First-principles data

AlGePo (R-3m) | r2SCAN+rVV10 | ρ$_{calc}$ 5.77 g cm⁻³ | decomposition energy ΔE$_d$ (compound minus competing phases) -15 meV per atom | cohesive energy 3.58 eV per atom
(01-1) ZrBiO$_4$ surface (P-1) | r2SCAN+rVV10 | E$_{vac}$ − E$_{VBM}$ 6.09 eV
(012) Sn$_2$Ni$_2$Sm surface (P2$_1$/m), nonmagnetic calculation | r2SCAN | work function φ 4.16 eV
corundum-type Nb$_2$Mg$_4$O$_9$ | derived from HSE06, and from the study of self-trapping (r2SCAN, with the carrier's self-interaction removed), with any spin-orbit correction | calculated band gap (including any spin-orbit correction) minus the self-trapped hole level depth 3.06 eV
Ru$_{11}$AuO$_{48}$ (P1) | r2SCAN+rVV10 (remark: the magnetic order is undecided) | site magnetic moment (max.) 1.06 μB | J$_s$ 0.07 T | E(lowest non-FM order) − E(FM) 0.0 meV per magnetic atom
Pd$_5$FeAs (P4/mmm) | r2SCAN | bulk modulus 172 GPa
TiCl (Fm-3m), nonmagnetic calculation | r2SCAN | E$_f$ -0.34 eV per atom
TaGe (P2$_1$3), temperature: 1600 | PET-MAD, by classical dynamics | mean α$_L$ (300–1600 K) from uMLIP molecular dynamics 10.2 ppm/K
(112) Zr$_5$Mg$_2$O$_{12}$ surface (P-1) | r2SCAN | E$_{vac}$ − E$_{VBM}$ 6.94 eV
BaCdP (C2/m) | r2SCAN | net magnetic moment μ 0.00 μ_B/atom
Al$_8$MgLi$_3$ (P3m1) | r2SCAN | ρ$_{calc}$ 1.98 g cm⁻³ | decomposition energy ΔE$_d$ (compound minus competing phases) 54 meV per atom | cohesive energy 2.98 eV per atom | DOS at E$_F$ 0.35 per eV per atom
orthorhombic RuMoP | r2SCAN | E$_f$ -0.56 eV per atom
HgCuF$_5$ (C2/m) | r2SCAN (remark: with most of the surface rearranged) | Wulff shape elongation 1.27 | Wulff shape flatness 1.27 | proportion of the equilibrium particle surface occupied by the dominant facet type 26 % | mean specific surface energy of the Wulff polyhedron 0.513 J/m2 | formation energy ΔE$_f$ for a 5 nm crystallite -1.572 eV per atom | sphericity Ψ of the equilibrium particle shape 0.91
(201) Ta$_2$Ti$_3$C$_4$ surface (C2/m) | r2SCAN | work function φ 3.81 eV
InSbSe (C2/m) | HSE06 | calculated minimum direct band gap 0.76 eV
SnTe$_5$ (C2) | HSE06 | calculated VBM–CBM gap 0.00 eV
Sm3TaO7 (C2221) | r2SCAN | total (electronic + ionic) dielectric constant ε$_0$ for screening of a point charge 23.2
NaCu7P8N16 (I-4), (100) surface | r2SCAN | E$_{surf}$ 1.65 J/m2
In$_3$Au$_3$Pd$_2$ (P4/mmm) | r2SCAN+rVV10 | net magnetic moment μ 0.00 μ_B/atom
IrPmSi$_2$ (Cmcm) | r2SCAN | bulk modulus 137 GPa
HfGe$_2$O$_6$ (P4$_2$/mnm) | HSE06 | E$_f$ -2.25 eV per atom
Heusler ScNi2Sn (Fm-3m) | r2SCAN+rVV10 | shear modulus μ 61 GPa | elastic modulus (E) 162 GPa
ZrPd5Si (P4/mmm) | r2SCAN | ρ$_{calc}$ 9.86 g cm⁻³ | decomposition energy ΔE$_d$ (compound minus competing phases) -16 meV per atom | cohesive energy 5.20 eV per atom | DOS at E$_F$ 0.25 per eV per atom
CdMg$_2$S$_3$ (Cmc2$_1$) | r2SCAN+rVV10 | ρ$_{calc}$ 3.07 g cm⁻³ | decomposition energy ΔE$_d$ (compound minus competing phases) 31 meV per atom | cohesive energy 3.72 eV per atom
theta-Ga$_2$Cu | r2SCAN | E$_f$ -0.08 eV per atom
TaCu$_3$Te$_3$S (R3m) | r2SCAN+rVV10 | E$_f$ -0.39 eV per atom
Y3Cu4W8SbO32 (C2), no spin | HSE06 | mean atomic volume 12.5 Å³/atom
beta-Li3TaO4 (C2/c) | HSE06 | mean atomic volume 9.3 Å³/atom [lab value: volume = 9.43 Å³/atom (293 K, diffraction)]
SrPd2Ag3 (P6/mmm), (21-30) surface | r2SCAN | work function φ 3.57 eV
SnIn$_2$ZnSb$_4$ (I-42m), interstitial hydrogen atom (H$_{i}$) | r2SCAN, against HSE06's band edges | formation energy of H_i⁺ at the VBM 1.30 eV
scheelite-type CaMoO4 (I41/a) | HSE06 | calculated VBM–CBM gap 5.07 eV [lab value: band gap = 4.76 eV (single crystal, optical absorption edge)]
Al$_{10}$MgO$_{16}$ (Cm) | r2SCAN | ρ$_{calc}$ 3.66 g cm⁻³ | decomposition energy ΔE$_d$ (compound minus competing phases) 56 meV per atom | cohesive energy 6.32 eV per atom